DFT results

NbAl3 in I4/mmm by DFT (PBE) (remark: doubtful: it includes the strain energy of another functional's geometry) → formation energy per atom -0.34 eV/atom
Eu3La3Ga2O10 in Fmm2 by MACE-MPA-0 (machine-learned potential) → formation energy per atom -2.84 eV/atom
nickel disilicide in P-3m1 by DFT (PBEsol) → formation energy per atom -0.23 eV/atom [expt.: NiSi2 (Fm-3m): formation enthalpy -87.7 kJ/mol, or -0.303 eV/atom (thermochemical value of Oelsen and Samson-Himmelstjerna)]
ScBiFe2O6 in R3 by DFT-LDA → formation energy per atom -2.07 eV/atom